Computed values

Ta2WN3 [P-6] by r2SCAN → density of states within about 0.2 eV of the Fermi level 0.365 states/eV per atom
HfMn2Zn3 intermetallic [P4/mmm, No. 123] by PBEsol (remark: not the ground state) → density of states within about 0.2 eV of the Fermi level 0.561 states/eV per atom, spin polarisation near the Fermi level 5.85 %, largest spin moment on one atom 3.057 μB
Au4Cu2Li3 [C2/m] by r2SCAN → density of states within about 0.2 eV of the Fermi level 0.235 states/eV per atom
MgPd2Ag [F-43m] by LDA → density of states within about 0.2 eV of the Fermi level 0.345 states/eV per atom, mean Fermi velocity 7.475 10⁵ m/s
cobalt platinum palladium silicide Co2PtPdSi2 [P-4m2, No. 115] by HSE06 → density of states within about 0.2 eV of the Fermi level 0.281 states/eV per atom
Hf5Pd intermetallic [Cmmm, No. 65] by vdW-DF2 → density of states within about 0.2 eV of the Fermi level 1.375 states/eV per atom
gold zinc germanide Au4Zn4Ge [I4/mmm, No. 139] by PBEsol → density of states within about 0.2 eV of the Fermi level 0.280 states/eV per atom, shear modulus (Hill average) 8.09 GPa, Young's modulus (Hill average) 23.76 GPa, elastic constant C11 135.3 GPa, elastic constant C12 129.5 GPa, elastic constant C13 112.2 GPa
PdIn2F5 [P4/mmm], +2% biaxial strain in the (001) plane by AM05 → density of states within about 0.2 eV of the Fermi level 0.067 states/eV per atom
barium palladium oxide Ba2Pd3O5 [Cmmm, No. 65], at 5 GPa by r2SCAN → density of states within about 0.2 eV of the Fermi level 0.521 states/eV per atom
TiVCr2N4 [Pmmm], at 4 GPa by LAK → density of states within about 0.2 eV of the Fermi level 0.459 states/eV per atom, spin polarisation near the Fermi level 5.04 %, largest spin moment on one atom 2.694 μB
Y4Sb3Te [Pmm2] by PBEsol → density of states within about 0.2 eV of the Fermi level 0.357 states/eV per atom
ScTiCoIn intermetallic [P4mm, No. 99] by LDA → density of states within about 0.2 eV of the Fermi level 1.075 states/eV per atom, mean Fermi velocity 2.242 10⁵ m/s
ordered Ba0.5Ca0.5Ta0.5Nb0.5O3 [F-43m, No. 216], ε = +3% along [001], all other strain components zero by r2SCAN+SOC → density of states within about 0.2 eV of the Fermi level 0.276 states/eV per atom, energy relative to the unstrained cell 12.22 meV/atom, uniaxial stress, positive in tension 9.354 GPa
PtS2F2 [C2/m] by r2SCAN+rVV10 → density of states within about 0.2 eV of the Fermi level 0.428 states/eV per atom
Cu3Rh2PtNi2 intermetallic [Cm, No. 8] by r2SCAN → density of states within about 0.2 eV of the Fermi level 0.957 states/eV per atom, spin polarisation near the Fermi level -42.53 %, largest spin moment on one atom 0.850 μB
In3BN2P2 [P3m1, No. 156], at 1.5 GPa by r2SCAN → density of states within about 0.2 eV of the Fermi level 0.079 states/eV per atom
SnSTe [Aem2, No. 39] by LDA → density of states within about 0.2 eV of the Fermi level 0.339 states/eV per atom
Fe2CoAlC [P4/mmm], at 1.5 GPa by r2SCAN → density of states within about 0.2 eV of the Fermi level 0.516 states/eV per atom, spin polarisation near the Fermi level -37.54 %, largest spin moment on one atom 2.098 μB
titanium chromium nitride Ti4CrN4 [I4/m, No. 87], +3.6% biaxial strain parallel to (001) by r2SCAN → density of states within about 0.2 eV of the Fermi level 0.490 states/eV per atom, spin polarisation near the Fermi level 9.50 %, largest spin moment on one atom 2.652 μB, mean in-plane stress, positive in tension 9.855 GPa
La2Au3Al4Ge [P-4m2], -2% uniaxial strain along [100] by HSE12+SOC → density of states within about 0.2 eV of the Fermi level 0.288 states/eV per atom
Mn7Si [Fm-3m] by r2SCAN → density of states within about 0.2 eV of the Fermi level 0.910 states/eV per atom, spin polarisation near the Fermi level -55.36 %, largest spin moment on one atom 3.710 μB
barium manganese germanide BaMn2Ge2 [I4/mmm, No. 139] by MVS → density of states within about 0.2 eV of the Fermi level 0.563 states/eV per atom, spin polarisation near the Fermi level -10.75 %, largest spin moment on one atom 3.563 μB [measured: ordered moment = 3.6 μB (for Mn, roughly, at 2 K, by neutron diffraction)]
ZrAg3 intermetallic [Pm-3m, No. 221] by r2SCAN → density of states within about 0.2 eV of the Fermi level 1.338 states/eV per atom, mean Fermi velocity 2.776 10⁵ m/s
Gd3S2F4 [I4/mmm, No. 139], ε = +3% along [001], all other strain components zero by HSEsol → density of states within about 0.2 eV of the Fermi level 0.146 states/eV per atom, spin polarisation near the Fermi level 50.37 %, largest spin moment on one atom 7.029 μB, energy relative to the unstrained cell 6.282 meV/atom, uniaxial stress, positive in tension 3.929 GPa